DFT results

[Stillinger-Weber (force field)] Cd4Hg2S3Se3 [#156]: C44 = 27.33 GPa, isotropic Poisson ratio (VRH) = 0.276, polycrystalline P-wave velocity = 3.972 km/s, polycrystalline transverse sound velocity = 2.209 km/s, Θ_D (elastic) = 246.2 K
[PBEsol] CoNi3Ge2Si2 [#25], ε_[010] = -3.6%, uniaxial: calculated band-gap energy = 0.00 eV
[PBEsol] Ti3VO8 [C2/m], +1.5% uniaxial strain along [010]: calculated band-gap energy = 0.00 eV
[GFN1-xTB (tight binding)] SnSi4Ge5 [#119], ε_[110] = -1%, uniaxial: calculated band-gap energy = 0.26 eV
[PBEsol] Ti3C2Ta [#194]: bulk modulus B = 189 GPa
[PBEsol] In2PbGeI2, 2D sheet (remark: doubtful): work function Φ = 4.90 eV
[PBE] AuCu3Sn4 [#10], +0.8% equibiaxial strain in (001) (remark: doubtful): strain energy per atom = 0.270 meV/atom
[PET-OMat-S (machine-learned potential)] Mn2NiAgAl4 [#47]: heat of formation = -0.29 eV/atom
[revPBE] GeSi5N8 [#6]: calculated lowest direct band-gap energy E_dir = 4.322 eV
[PET-MAD-S 1.6 (machine-learned potential)] YInB2N4 [#10]: V/N = 13.3 Å3/atom
[LDA] VFeSb [#216], lattice fixed to that of NbFeSb: bulk modulus B = 132 GPa
[PET-OMAD-S (machine-learned potential)] CaFCl [#216]: lowest zone-center optical phonon frequency (negative if imaginary) = 122.1 1/cm
[revPBE] B2 LiMg, 6 GPa: N(E) within ~0.2 eV of E_F = 0.390 states/eV per atom, average v_F = 9.340 10⁵ m/s
[PBEsol] Al2AsSb [#160]: bulk modulus B = 61 GPa
[AM05] Sr2ZrRuO6 [#123] (remark: not the ground state; doubtful): magnetic moment = 0.11 μB per atom
[PBE] HfZrGe2O8 [#25]: hole eff. mass (directional harmonic avg.) = 1.720 m_0
[PET-OMat-S (machine-learned potential)] HfZr2VO8 [#25]: lowest zone-center optical phonon frequency (negative if imaginary) = -101.7 1/cm
[TPSS] Mo3SiC4 [#215]: N(E) within ~0.2 eV of E_F = 0.682 states/eV per atom
[PET-OMat-S (machine-learned potential)] HfNbW2Si4 [Pmm2]: VRH shear modulus G = 60.20 GPa, E_VRH = 161.6 GPa, isotropic Poisson ratio (VRH) = 0.342, polycrystalline P-wave velocity = 5.085 km/s, polycrystalline transverse sound velocity = 2.490 km/s, Θ_D (elastic) = 330.0 K
[PBEsol] GeSi3O8 [Immm], -3% uniaxial strain along [010]: V/N = 8.0 Å3/atom
[r2SCAN+rVV10] cubic CaTiO3 [Pm-3m]: V/N = 11.4 Å3/atom; vs measured: CaTiO3 (Pnma): volume = 11.18 Å³/atom (diffraction)
[PET-OMAD-S (machine-learned potential)] CsBiRe2O8 [P-3m1], +3% biaxial strain in the (0001) plane: V/N = 22.7 Å3/atom
[PBEsol] SnGeSi2O8 [Imm2], +2% biaxial strain in the (001) plane, other dimensions held: m_e* = 0.28 m_0
[r2SCAN+rVV10] tetradymite-type Sb2SeTe2 [#166], +3% biaxial (0001) strain at constant perpendicular cell length: strain energy per atom = 16.52 meV/atom, average in-plane stress (tensile positive) = 2.726 GPa
[PBEsol] InGa2AlO6 [R3], +1.5% uniaxial strain along [0001]: a = 5.072 Å, c lattice constant = 13.68 Å, density ρ = 6.165 g cm⁻³, average nearest-neighbor distance ⟨d_NN⟩ = 1.937 Å, minimum distance from O to its nearest neighbors = 1.902 Å, maximum first-shell bond length around oxygen = 2.271 Å
[PBEsol] Hf5Co4Ni [#123], +3% equibiaxial strain in (001): V/N = 15.5 Å3/atom
[LDA] Au6AsPO8 [#195], lattice fixed to that of Ag6AsPO8 (remark: doubtful): N(E) within ~0.4 eV of E_F = 0.313 states/eV per atom
[rSCAN] Ta2CrMoP4 [P3m1]: N(E) within ~0.2 eV of E_F = 0.511 states/eV per atom
[RPBE] CrTaO4 [#65]: N(E) within ~0.2 eV of E_F = 0.062 states/eV per atom, spin polarization near the Fermi level = 99.99 %, highest spin magnetic moment among all atomic sites = 2.787 μ_B
[LAK] Sc2VS4Cl2 [#139]: magnetic moment = 0.11 μB per atom
[PBE+D3(BJ)] CuSbS2 [#31]: calculated band-gap energy = 0.00 eV; vs measured: CuSbS2 (phase not stated): band gap = 1.55 eV (300 K, indirect, optical absorption)
[PET-OMAD-S+D3(BJ) (machine-learned potential)] Ga3AlSb4 [#156]: C44 = 22.59 GPa, isotropic Poisson ratio (VRH) = 0.287, Vickers hardness H_V from an empirical formula = 4.026 GPa, polycrystalline P-wave velocity = 4.054 km/s, polycrystalline transverse sound velocity = 2.216 km/s, Θ_D (elastic) = 243.3 K